Computed values

Compound	Space group	Case	Functional	Remark	Result	measured
C$_{4}$Hf$_{2}$MoSi	P3m1	-	AM05	-	DOS within ~0.2 eV of E$_{F}$ 0.357 states/eV per atom	-
ordered Sr$_{0.5}$Ca$_{0.5}$AuPb	P$\bar{3}$m1	-	PET-OMat-S (machine-learned potential)	-	E$_{form}$ -0.57 eV/atom	-
Ru$_{5}$Sc$_{4}$Y	P4/mmm	-	MACE-MPA-0 (machine-learned potential)	-	volume per atom 17.3 Å³/atom	-
Au$_{2}$MgSe$_{4}$Si	I$\bar{4}$2m	-	HSE06	-	effective mass of electrons 0.10 m_0	-
Mo$_{5}$Ni$_{4}$	I4/mmm	-	vdW-DF3-opt1	-	DOS within ~0.2 eV of E$_{F}$ 0.891 states/eV per atom	-
γ′-Co$_{3}$Ti	-	ε$_{biax}$ = +3% in the (110) plane, all other strains zero	MVS	doubtful	DOS within ~0.2 eV of E$_{F}$ 0.981 states/eV per atom; Fermi-surface average of v$_{F}$ 2.401 10⁵ m/s; spin polarization near the Fermi level -92.47 %; largest atomic spin magnetic moment 1.355 μB	-
Na$_{2}$Se$_{3}$Si	Cmc2$_{1}$	biaxially strained by -0.5% in the (001) plane	r2SCAN	-	volume per atom 27.4 Å³/atom	-
C$_{34}$H$_{26}$	P$\bar{1}$	at 0.5 GPa	rVV10	-	volume per atom 9.1 Å³/atom	C34H26 (P-1) at ambient pressure: volume = 10.18 Å³/atom (293 K, diffraction)
ordered Zr$_{0.75}$Ti$_{0.25}$Se	Fdd2	-	r2SCAN	-	volume per atom 19.4 Å³/atom	-
MnIr3Pd	Imm2	-	r²SCAN-L	not the ground state	DOS within ~0.2 eV of E$_{F}$ 1.019 states/eV per atom; spin polarization near the Fermi level 10.41 %; largest atomic spin magnetic moment 2.893 μB	-
IO$_{6}$SrTl	P312	ε = -3% along [1$\bar{1}$00], all other strain components zero	DD-r²SCANH	-	computed bandgap 4.81 eV	-
GeRu$_{8}$	I4/mmm	-	optB86b-vdW	-	computed bandgap 0.00 eV	-